Computed values

formula, space group, system, method, remark, result, lab value
CaPdAgSi2, I-4m2, "(100) surface, 8.4 Å film", LDA, doubtful, average DOS within approximately ±0.2 eV of the Fermi level 0.507 states/eV per atom, -
TaRu3Ge2 (tantalum ruthenium germanide), "P4/mmm, #123", -, r²SCAN, -, average DOS within approximately ±0.2 eV of the Fermi level 0.530 states/eV per atom, -
Y-Ni-Cu compound Y2Ni2Cu3, "C2/m, #12", "(100) facet, 13.2 Å thick film", HSE06, -, average DOS within approximately ±0.2 eV of the Fermi level 0.354 states/eV per atom, -
Ir2Rh7, P-31m, "(11-20) surface, 4.6 Å film", HSE06, doubtful, average DOS within approximately ±0.2 eV of the Fermi level 0.895 states/eV per atom, -
Ru2CoCuAl2, P4/mmm, -, WC, -, average DOS within approximately ±0.2 eV of the Fermi level 1.073 states/eV per atom, -
V-Co-Ga compound VCo3Ga2, "P4/mmm, #123", "(110) facet, 7.6 Å thick film", r²SCAN, "doubtful: the cells may be in different spin or electronic states, so their differences needn't come from the stated change", average DOS within approximately ±0.2 eV of the Fermi level 0.889 states/eV per atom, -
HfCu2, P6/mmm, "(11-20) surface, 8.4 Å film", r²SCAN, doubtful, average DOS within approximately ±0.2 eV of the Fermi level 0.707 states/eV per atom, -
U-Pd-Sn compound UPdSn, "P6_3/mmc, #194", "(10-10) facet, 8.5 Å thick film", PBEsol, -, average DOS within approximately ±0.2 eV of the Fermi level 1.640 states/eV per atom; spin polarization P close to the Fermi level 63.00 %; highest spin moment of any atom 2.168 μB, -
Ca2ScO3 (calcium scandium oxide), "Immm, #71", "(001) facet, 19.7 Å thick film", HSE03, -, average DOS within approximately ±0.2 eV of the Fermi level 0.261 states/eV per atom, -
Hf-Co-Al compound HfCoAl2, "Cmcm, #63", "(001) facet, 9.9 Å thick film", LDA, -, average DOS within approximately ±0.2 eV of the Fermi level 0.526 states/eV per atom, -
V-Mo compound V4Mo, "R-3m, #166", -, r2SCAN+SOC, -, average DOS within approximately ±0.2 eV of the Fermi level 1.356 states/eV per atom, -
AlB2-type CrB2, P6/mmm, -, r2SCAN+rVV10, -, average DOS within approximately ±0.2 eV of the Fermi level 0.428 states/eV per atom; Fermi-surface average of vF 3.517 10⁵ m/s; spin polarization P close to the Fermi level 61.92 %; highest spin moment of any atom 2.014 μB, "ordered moment = 0.5 μB (hexagonal C32 (AlB2-type), single crystal, for Cr, neutron scattering)"